DFT results

| compound | space group | system | functional | remark | net magnetic moment μ [μB per atom] | measured |
|---|---|---|---|---|---|---|
| ordered CuCd0.5Zn0.5O2 | Cm, no. 8 | - | PBEsol | - | 0.08 | - |
| Sr3Ru2O7 | I4/mmm | - | r²SCAN+rVV10 | - | 0.34 | - |
| Co2Cu2Ni3 | Cm, no. 8 | ε_[001] = +0.8%, uniaxial | PBEsol | - | 0.68 | - |
| Sr2TiMoO6 | I4/m | +2% biaxial strain in the (110) plane, other dimensions held | HSE06 | - | 0.20 | - |
| LuScFe4O8 | C2/m | - | r2SCAN | not the ground state | 1.29 | - |
| O7Rb2V4 | P-31m, no. 162 | - | PBE+U | - | 0.61 | - |
| La3Mn4Pb4 | I-42m, no. 121 | - | PBE | - | 0.00 | - |
| FeNi3 | Pmmm, no. 47 | - | PBE | - | 1.14 | FeNi3 (Cu3Au type, Pm-3m): saturation moment per atom = 1.2 μB (0 K, ordered state) |
| Co2Pd | P-3m1, no. 164 | -3% biaxial strain parallel to (0001), zero out-of-plane strain | LDA (VWN) | - | 1.19 | - |
| CoFePt | P3m1, no. 156 | - | PBE | - | 1.58 | - |
| CrMnBi2 | Pnnm | - | LDA | - | 1.45 | - |
| grattarolaite (Fe3O7P) | - | -1.5% (0001) biaxial strain | HSEsol | not the ground state | 1.36 | - |
| Mo2S8VW | P3m1, no. 156 | - | PBE+D3(BJ) | - | 0.06 | - |
| Fe2NiV6O18 | P-1 | - | PBE+U | - | 0.37 | - |
| AlLa2O6Ru | P4/mmm, no. 123 | - | PBE | - | 0.08 | - |
| HfS4V | - | 2D slab, ε_biax = +4% in plane | PBE | - | 0.17 | - |
| alpha-MnO4S | - | alternating spin-up and spin-down (001) planes | r²SCAN+rVV10 | - | 0.00 | - |
| CoFe | Imma, no. 74 | -0.8% (001) biaxial strain | PBEsol | - | 2.15 | CoFe (Pm-3m): net moment = 2.42 μB/atom (at room temperature, by vibrating sample magnetometry, on an annealed powder) |
| CoPd | P-6m2, no. 187 | - | WC | - | 1.09 | CoPd (alloy, Fm-3m): saturation moment per atom = 1.165 μB (magnetic induction) |
| RhCo | P-3m1 | - | PW91 | - | 0.88 | - |
| Cs2F6MoZn | Fm-3m, no. 225 | - | RPBE+U | - | 0.20 | - |
| cubic CoLaO3 | - | under 5 GPa pressure | WC | doubtful | 0.31 | CoLaO3 (perovskite, pseudocubic): saturation moment per atom = 0.7 μB (10 K, per Co, at 25 kOe in plane; epitaxial film, tensile-strained on SrTiO3/Si(100), SQUID magnetometry) |
| Co4Fe3Pd4Pt | Pmm2, no. 25 | - | PBEsol | - | 1.44 | - |
| cubic CuO4Rh2 | - | ε_[110] = +1.5%, uniaxial | PBE | - | 0.12 | - |